At the r2SCAN meta-GGA level, CaPdTe (I4_1md) shows a volume of 25 Å^3/atom.

At the r2SCAN meta-GGA level, In2Ga5As7 (R3m) shows a volume of 24 Å^3/atom.

At the EAM (force field) level, PtAu (R-3m) shows a volume of 16 Å^3/atom.

According to r2SCAN meta-GGA, Ag4CaAs2 (R-3m) has a volume of 20 Å^3/atom.

According to r2SCAN meta-GGA, Zr2In (P6_3/mmc) has a volume of 22 Å^3/atom.

At the DFT (PBEsol) level, zincblende indium monophosphide ((110) in-plane biaxial strain of +2%) shows a volume of 26 Å^3/atom. In the lab, unstrained InP (F-43m) shows a volume of 25.41 Å³/atom (diffraction).

According to r²SCAN+D3(BJ)-ATM, Li2YScSe2S2 (P2/m) has a volume of 20 Å^3/atom.

According to mBEEF, NiCu4 (I4/m) has a volume of 11 Å^3/atom.

According to DFT (PBEsol), CoNi3Pd2 (P3m1) has a volume of 12 Å^3/atom.

At the MACE-MPA-0 (machine-learned potential) level, Mn4HgSTe4 (R3m) (remark: not the ground state) shows a volume of 32 Å^3/atom.

At the PET-MAD-S 1.6 (machine-learned potential) level, Ba2Cd2Au4LiZn (C222) shows a volume of 25 Å^3/atom.

At the DFT (PBEsol) level, SbSO3F (P21/m) (remark: doubtful) shows a volume of 17 Å^3/atom.

At the PET-OMAD-S (machine-learned potential) level, Tl3InP2As2 (C2) shows a volume of 28 Å^3/atom.

According to MACE-MPA-0 (machine-learned potential), zinc-blende MgSe (F-43m) (+2.4% biaxial strain in the (111) plane) has a volume of 28 Å^3/atom.

According to MS1, T′-La2CuO4 (I4/mmm) has a volume of 14 Å^3/atom. As measured, La2CuO4 (Cmce) has a volume of 13.58 Å³/atom (diffraction).

At the mBEEF level, ordered Cd0.2Hg0.8S0.4Se0.6 (Imm2) shows a volume of 28 Å^3/atom.

According to MS-B86bl, AlY2Sc (P4/mmm) has a volume of 27 Å^3/atom.

According to DFT (PBEsol), ordered Cd0.4Hg0.6Te (R3m) ((0001) in-plane biaxial strain of -2%) has a volume of 34 Å^3/atom.

At the r2SCAN meta-GGA level, Sr2IrPtGe6 (Amm2) shows a volume of 20 Å^3/atom.

According to DFT (PBEsol), NaAl2S3I (Cm) ((001) in-plane biaxial strain of -2.25%) has a volume of 25 Å^3/atom.

At the MACE-MPA-0+D3(BJ) (machine-learned potential) level, magnesium metastannate (P2_1/m) ((001) in-plane biaxial strain of -3%) shows a volume of 13 Å^3/atom.

According to r2SCAN meta-GGA, W3Te4 (P6_3/m) (-3% [1-100] uniaxial strain) has a volume of 24 Å^3/atom.

At the OFR2 level, monoclinic zinc molybdenum oxide shows a volume of 11 Å^3/atom. Measurements on ZnMoO4 (P-1) find a volume of 14.27 Å³/atom (diffraction).

At the PET-OMat-S (machine-learned potential) level, Sr2AlNbO6 (Fm-3m) shows a volume of 12 Å^3/atom.

At the DFT (PBEsol) level, Ca2EuZn2Ga (I4/mmm) shows a volume of 24 Å^3/atom.

At the PET-OMAD-S (machine-learned potential) level, RbSrCO3F (P-6m2) ((10-10) in-plane biaxial strain of -1%) shows a volume of 16 Å^3/atom. In experiments on unstrained RbSrCO3F (P-6m2), the volume is 16.65 Å³/atom (293 K, diffraction).

According to HSE06 hybrid DFT, ZrPt2Cu (I4/mmm) has a volume of 16 Å^3/atom.

According to revPBE0, LiNbCoAl (F-43m) has a volume of 13 Å^3/atom.

According to MACE-MPA-0 (machine-learned potential), SrSn2Te3 (C2/m) has a volume of 35 Å^3/atom.

According to r2SCAN meta-GGA, PdAuAgCu (P4mm) has a volume of 15 Å^3/atom.

According to DFT (PBEsol), MgBeSe2 (Pmc2_1) has a volume of 21 Å^3/atom.

According to r2SCAN meta-GGA, Sr2Mg2HfScPd4 (C222) has a volume of 23 Å^3/atom.